First-principles data

## In3PAsSb (Cm), (001) in-plane biaxial strain of -3.6%
DFT (PBEsol) results
atomic volume: 28.7 Å3/atom

## Sr2CuNi2O5 (Cmmm)
PBE+U results
formation enthalpy: -1.78 eV atom⁻¹

## Ga3P2As (P3m1), at 6 GPa
HSE06@PBE results
calculated minimum vertical band gap: 2.371 eV

## hexagonal InGaO3
DFT (PBE) results
atomic volume: 12.0 Å3/atom
experiment: volume 11.42 Å³/atom (diffraction)

## Cd2SeTe (R3m), (0001) in-plane biaxial strain of -2%
Stillinger-Weber (force field) results
atomic volume: 29.9 Å3/atom

## sinoite (disilicon dinitride oxide), uniaxially strained by -1% along [100]
DFT (PBE) results
lattice parameter a: 8.876 Å
unit-cell parameter b: 5.565 Å
length of lattice vector c: 4.902 Å
volumetric mass density: 2.748 g/cm^3
mean nearest-neighbour (NN) spacing: 1.674 Å
shortest Si–neighbor distance in the first coordination shell: 1.635 Å
experiment: Si2N2O (Cmc21): a = 8.891, b = 5.478, c = 4.83 Å (diffraction, on the paper's own axes); unstrained Si2N2O (orthorhombic, Cmc21): density 2.81 g/cm³ (theoretical (full) density)

## WMo3N4 (P-3m1), uniaxially strained by +2% along [1-100]
DFT (PBE) results
DOS within ~0.2 eV of E_F: 0.434 states/eV per atom
total energy per atom referenced to zero strain: 5.719 meV atom⁻¹
applied uniaxial stress (σ > 0 for tension): 9.101 GPa

## SnGe4Pb (C2)
revPBE results
atomic volume: 25.6 Å3/atom

## Ga7Te10 (R32), at 6 GPa
r2SCAN meta-GGA results
volume change: -15.25 %

## strontium nitride iodide (R-3m)
optB88-vdW results
atomic volume: 27.0 Å3/atom
experiment: volume 26.69 Å³/atom (150 K, diffraction)

## theta-aluminum oxide, (001) in-plane biaxial strain of -4.5%
GW (G0W0@PBE) results
calculated minimum vertical band gap: 8.080 eV
experiment: unstrained Al2O3 (sapphire, R-3c): band gap 9.0 eV

## WMo3S4Se4 (P3m1), -2.4% biaxial strain in the (0001) plane
PBE+D3(BJ) results
lattice parameter a: 3.135 Å
length of lattice vector c: 25.08 Å
volumetric mass density: 7.123 g/cm^3
mean nearest-neighbour (NN) spacing: 2.442 Å
shortest Mo–neighbor distance in the first coordination shell: 2.388 Å
maximum first-shell Mo–neighbour separation r_max: 2.511 Å

## CuAu-I AlGaAs2
SCAN results
calculated minimum vertical band gap: 1.426 eV

## SeBr (Aea2), -0.8% biaxial strain in the (010) plane
rev-vdW-DF2 results
lattice parameter a: 15.04 Å
unit-cell parameter b: 6.404 Å
length of lattice vector c: 4.686 Å
volumetric mass density: 4.676 g/cm^3
mean nearest-neighbour (NN) spacing: 2.405 Å
shortest Br–neighbor distance in the first coordination shell: 2.468 Å
experiment: SeBr (Aea2): a = 14.069, b = 6.744, c = 5.309 Å (diffraction, on the paper's own axes)

## Ti4CrMoN6 (C2/m), uniaxially strained by +1.2% along [100]
CHGNet 0.3.0 (machine-learned potential) results
atomic volume: 9.6 Å3/atom

## Sr2CoVO6 (P4/mmm)
DFT (PBEsol) results
atomic volume: 10.9 Å3/atom

## CuAu-type copper indium sulfide, uniaxially strained by -2% along [100]
PET-OMAD-S (machine-learned potential) results
remark: without LO-TO splitting
highest Γ-point phonon frequency: 302 1/cm
experiment: unstrained CuInS2 (I-42d): highest zone-centre phonon 328 cm⁻¹ (infrared spectroscopy)

## GeIn2S2Te2 (Imm2)
r2SCAN meta-GGA results
DOS within ~0.2 eV of E_F: 0.241 states/eV per atom

## In2GeSiO7 (Cm)
r2SCAN meta-GGA results
hole conductivity effective mass (directional harmonic mean): 1.905 m_0

## iron (Fm-3m)
DFT (PBEsol) results
compression modulus: 327 GPa
experiment: Fe (Im-3m): bulk modulus 168 GPa

## Nb2TiCrN4 (P2/m)
HSEsol results
total magnetic moment per atom: 0.00 μB/atom

## Ta2Nb3N5 (P-6m2), (0001) in-plane biaxial strain of +0.8%
DFT (PBEsol) results
out-of-plane strain ε_⊥ for the (0001) orientation: -0.294 %

## layered perovskite potassium tetrafluoronickelate, (001) in-plane biaxial strain of -1.2%
PBEsol+U results
total magnetic moment per atom: 0.29 μB/atom

## SnHfO4 (Cmmm), on the lattice of SnGeO4
GW (G0W0@PBE) results
calculated minimum vertical band gap: 4.879 eV

## Sb3O7F (Cmmm), (010) in-plane biaxial strain of +1%
DFT (PBE) results
maximum first-shell O–neighbour separation r_max: 2.126 Å
out-of-plane strain ε_⊥ for the (010) orientation: -0.334 %

## WSi (P-6m2)
rSCAN results
DOS within ~0.2 eV of E_F: 0.312 states/eV per atom
mean Fermi speed: 5.001 10⁵ m/s

## LaTiAl4 (P6/mmm)
r2SCAN+SOC results
DOS within ~0.2 eV of E_F: 0.571 states/eV per atom

## B2 YZn (Pm-3m), -2% biaxial strain in the (111) plane
DFT (PBEsol) results
calculated band gap E_g: 0.00 eV
experiment: unstrained YZn (Pm-3m): band gap 0 eV (a metal, no gap)

## Zn6SSe2Te3 (P3m1)
Stillinger-Weber (force field) results
frequency of the lowest Γ-point optical mode (negative values denote imaginary frequencies): 34.93 1/cm

## SnI2 (R-3m)
r2SCAN+rVV10 results
formation enthalpy: -0.80 eV atom⁻¹
experiment: SnI2 (C2/m): formation enthalpy -143.5 kJ/mol (298 K)

## Al4As3Sb (Pmm2)
PBEsol+D3 results
m_e*: 0.21 m_0

## Cd6Se5Te (Cm)
PET-MAD-S 1.6 (machine-learned potential) results
remark: without LO-TO splitting
highest Γ-point phonon frequency: 190 1/cm